DFT results

Sr2N2F [C2/c]
functional: r²SCAN
remark: doubtful: two programs disagree under PBEsol
average volume per atom: 17.8 Å3/atom

hexagonal Ca3NSb [P6_3/mmc]
functional: r2SCAN+D4+SOC
average volume per atom: 23.8 Å3/atom
measured: Ca3NSb (Pm-3m): volume 22.87 Å³/atom (diffraction)

rhombohedral ordered Cd0.75Hg0.25Te [R3m], under an applied pressure of 1 GPa
functional: PET-MAD-S 1.6 (machine-learned potential)
average volume per atom: 34.4 Å3/atom

rhombohedral calcium cyanamide (CaCN2) [R-3m]
functional: PET-MAD-S 1.6 (machine-learned potential)
average volume per atom: 14.7 Å3/atom
measured: volume 14.54 Å³/atom (diffraction)

A15 InNb3, under an applied pressure of 6 GPa
functional: GGA-PBEsol
average volume per atom: 17.6 Å3/atom
measured: InNb3 (Pm-3n) at ambient pressure: volume 18.64 Å³/atom (diffraction)

tetragonal In2BP3 [I-4m2], under uniaxial strain of -1.5% in the [001] direction
functional: PET-OMAD-S (machine-learned potential)
average volume per atom: 19.9 Å3/atom

L12 Fe3Ga [Pm-3m]
functional: HISS
average volume per atom: 12.8 Å3/atom
measured: volume 12.67 Å³/atom (diffraction)

1T-hafnium disulphide
functional: PET-OMAD-S+D3(BJ) (machine-learned potential)
average volume per atom: 20.3 Å3/atom

C3IN [P21/m]
functional: BEEF-vdW
average volume per atom: 25.2 Å3/atom

MnCo2Sn4 [R-3m]
functional: r2SCAN+rVV10
average volume per atom: 16.6 Å3/atom

MgPtPdSi [Pmmm]
functional: SCAN
average volume per atom: 14.1 Å3/atom

rhombohedral ordered Mg0.5Zn0.5S [R3m]
functional: GGA-PBEsol
average volume per atom: 20.8 Å3/atom